Computed values

formula	symmetry	case	theory	remark	result	lab value
CaLa2PtN	No. 123	-	HSE06 hybrid DFT	-	theoretical band gap 0.00 eV	-
Ga3AsBi2	No. 119	cell parameters taken from Ga3AsSb2	r2SCAN meta-GGA	-	mean distance to the nearest neighbour 2.564 Å; mean distance from the Bi site to its 4 nearest neighbours 2.648 Å	-
NaMgBiO4	No. 82	at 20 GPa	PET-OMat-S (machine-learned potential)	-	lowest optical phonon at the zone centre (negative if imaginary) 78.53 cm⁻¹	-
BaSnF6	No. 225	ε_biax = +0.8% in the (001) plane	r2SCAN meta-GGA	-	lowest optical phonon at the zone centre (negative if imaginary) 24.64 cm⁻¹; mean electronic relative permittivity 1.782; long-wavelength refractive index (mean over directions) 1.335; birefringence (extraordinary less ordinary index) 0.002	-
Mg2ZrTi3O10	Cm	-	r2SCAN meta-GGA	doubtful	electron effective mass 2.75 m_e	-
BaSrZnSi	No. 160	-	PBEsol+SOC	-	density of states within about 0.2 eV of the Fermi level 0.526 states/eV per atom; mean Fermi velocity 2.619 10⁵ m/s	-
Ba3Se2Te	No. 164	-	DFT (PBEsol)	-	formation energy -1.97 eV/atom	-
WSeTe	P-3m1	-	optB88-vdW	without LO-TO splitting	highest zone-center phonon 243 cm-1	-
ZnS	No. 156	+1.8% shear deformation between [0001] and [1-100]	HSE06 hybrid DFT	-	theoretical band gap 3.39 eV	unstrained ZnS (phase not stated): band gap 3.66 eV (300 K, direct)
K4Ga3BC4	No. 44	-	HSE06 hybrid DFT	-	theoretical band gap 0.54 eV	-
NaNO2	Imm2	-	DFT (PBEsol)	without LO-TO splitting	highest zone-center phonon 1343 cm-1	highest zone-centre phonon 1327 cm⁻¹ (powder, Raman)
In2Te	No. 166	-	HISS+SOC	-	density of states within about 0.2 eV of the Fermi level 0.296 states/eV per atom	-